Simulation summary

- ErRePt4 (F-43m): PET-OMat-S (machine-learned potential) lowest zone-center optical phonon frequency (negative if imaginary) -57.21 cm-1
- In3GaP4 (P-43m), -3% uniaxial strain along [110], other dimensions held: PBE0@PBE theoretical min. direct gap 1.977 eV; vs experimental value: In0.75Ga0.25P (P63mc): band gap = 1.6 eV (nanostructure, 10 K, photoluminescence assigned to band-to-band emission)
- SnHfSiO6 (P1): GGA-PBEsol crystal density 5.014 g/cm3, mean nearest-neighbour distance 1.761 Å, unit-cell parameter a 5.299 Å, length of lattice vector b 5.304 Å, cell parameter along the c axis 5.478 Å, ⟨d_NN⟩ (Sn site, 4-fold coordination) 1.976 Å
- ordered In0.5Al0.5P (P-4m2), ε_[001] = +2%, uniaxial: r²SCAN E_strain 2.166 meV per atom, uniaxial stress (+ tensile, − compressive) 1.544 GPa
- CuAl5 (Pmmn): PET-OMat-S (machine-learned potential) formation energy 0.00 eV atom⁻¹
- β-caesium lead triiodide, -2% (001) biaxial strain: GGA-PBE unit-cell parameter a 8.662 Å, cell parameter along the c axis 6.577 Å, crystal density 4.851 g/cm3, mean nearest-neighbour distance 3.359 Å, minimum first-shell distance around I 3.188 Å, longest I bond length in the first coordination shell 3.288 Å; vs experimental value: unstrained CsPbI3 (β, tetragonal perovskite, P4/mbm): a = 8.827, c = 6.299 Å (high-temperature phase)
- MgGeN2 (R-3m): PBE0@PBE theoretical min. direct gap 4.581 eV; vs experimental value: MgGeN2 (Pna21): band gap = 4.28 eV (film, optical transmittance)
- CaMgS2 (R-3m): GW (G₀W₀@PBE) theoretical min. direct gap 5.165 eV
- Hg4ZnSeTe4 (I-4): SevenNet-l3i5 (machine-learned potential) V/N 34.1 Å^3/atom
- RhNiCuAl3 (P4mm): r²SCAN (remark: doubtful: it includes the strain energy of another functional's geometry) formation energy -0.68 eV atom⁻¹
- InAlPAs (Pmm2): PET-OMat-S (machine-learned potential) V/N 24.8 Å^3/atom
- manganese thiophosphate (MnPS3) (C2/m), -1.5% (001) biaxial strain: rev-vdW-DF2 largest single-site spin moment (m_max) 4.128 μB, E_strain 4.024 meV per atom, average in-plane stress (σ_xx + σ_yy)/2 (tensile > 0) -2.092 GPa; vs experimental value: unstrained MnPS3 (monoclinic layered, antiferromagnetic, C2/m): ordered moment = 4.43 μB (for Mn, neutron powder diffraction)
- BaTi2HfO6 (P4/mmm): SCAN electronic density of states near the Fermi level (within about 0.2 eV) 0.483 states/eV per atom
- NbSSe, sheet, +0.75% uniaxial strain in its plane, at right angles to a shortest lattice vector: GGA-PBE electronic density of states near the Fermi level (within about 0.2 eV) 0.940 states/eV per atom, E_strain 0.513 meV per atom, uniaxial membrane stress (negative in compression) 0.611 N/m
- RbKPtI6 (F-43m): GGA-PBEsol Hill-averaged Poisson ratio 0.314, longitudinal wave velocity of the polycrystalline aggregate 1.996 km/s, polycrystalline transverse sound velocity 1.040 km/s, θ_D^el 103.1 K
- CoAl3 (P4/mmm): DFT-LDA electronic density of states near the Fermi level (within about 0.2 eV) 0.445 states/eV per atom, average v_F 5.810 10⁵ m/s, Voigt–Reuss–Hill shear modulus 32.55 GPa, Hill-averaged Young's modulus 89.26 GPa, C11 247.5 GPa, C12 65.39 GPa
- HfZrGeSiO8 (I-4), -2.4% uniaxial strain along [001], other dimensions held: GGA-PBE (remark: doubtful: the k-points may have missed a band edge, or a crossing of bands) theoretical energy band gap 4.24 eV
- Ti2AlC MAX phase: DFT-LDA electronic density of states near the Fermi level (within about 0.2 eV) 0.351 states/eV per atom
- InGa5Al2P8 (Cm): GGA-PBE formation energy -0.47 eV atom⁻¹
- ZrTiMoC (P-6m2): GGA-PBEsol V/N 14.5 Å^3/atom
- MnZnO2 (P3m1), -3% (0001) biaxial strain: SevenNet-l3i5 (machine-learned potential) E_strain 9.869 meV per atom, average in-plane stress (σ_xx + σ_yy)/2 (tensile > 0) -4.118 GPa
- WTeO6 (P21/c): GGA-PBEsol V/N 12.3 Å^3/atom
- Rb2Se5 (P212121), lattice parameters set to Cs2Se5 values: PBEsol+D3(BJ) electron effective mass 1.77 m_0
- TaCr2 (P63/mmc), at 5 GPa: SevenNet-l3i5 (machine-learned potential) lowest zone-center optical phonon frequency (negative if imaginary) 78.08 cm-1